Calculated properties

[r²SCAN+rVV10] K2Sn2O3 (I213): formation energy = -1.64 eV per atom
[r²SCAN+rVV10] beta-PbO (Pbcm): volume = 19.2 Å³ per atom; vs experiment: volume 19.22 Å³/atom (diffraction)
[r²SCAN+rVV10] CdTlI3 (Pnma): density = 6.44 g/cm³, energy above competing phases = 2 meV/atom, cohesive energy = 2.33 eV/atom
[ΔSCF r²SCAN with transition dipole from the orbitals] singly negative NV centre in zinc-blende SiC subjected to a lattice strain of (+2, +2, −2) percent: radiative lifetime = 98.7 ns
[DFT-r2SCAN] ThCdK2O4 (P2/m): density = 6.00 g/cm³, energy above competing phases = 42 meV/atom, cohesive energy = 4.89 eV/atom
[mBJ] chalcopyrite AlLiTe2: theoretical excess of the least direct gap over the band gap in mBJ = 0.09 eV
[DFT-r2SCAN] CdUO4 (R-3m): formation energy = -2.64 eV per atom
[r²SCAN+rVV10] monoclinic NaN3(010) surface: surface energy = 0.34 J/m²
[HSE06+D3] vacancy-ordered double perovskite K2PdCl6 (Fm-3m): volume = 24.5 Å³ per atom; vs experiment: volume 24.86 Å³/atom (diffraction)
[VASP (PBEsol, Makov-Payne)] C point defect in the Al26Ga18B4N48 host: (+/−) depth = 0.420 eV, correlation energy U = 0.256 eV
[DFT-r2SCAN] Mg13Tm4Nd3 (P4mm): density = 4.56 g/cm³
[r²SCAN+rVV10] RaPTe3 (P2_1/c): volume = 36.3 Å³ per atom
[DFT-r2SCAN] ZnBaF4 (Cmc2_1): formation energy = -3.41 eV per atom
[DFT-r2SCAN] Os2B3 (P6_3/mmc): formation energy = -0.27 eV per atom
[DFT-r2SCAN] Pb3U (Pm-3m): density = 12.44 g/cm³, energy above competing phases = -26 meV/atom, cohesive energy = 3.62 eV/atom, states at Fermi level = 0.62 per eV per atom; vs experiment: density 12.93 g/cm³ (L12, X-ray density, X-ray powder diffraction)
[r²SCAN+rVV10] RbBiO2 (C2/c): formation energy = -1.51 eV per atom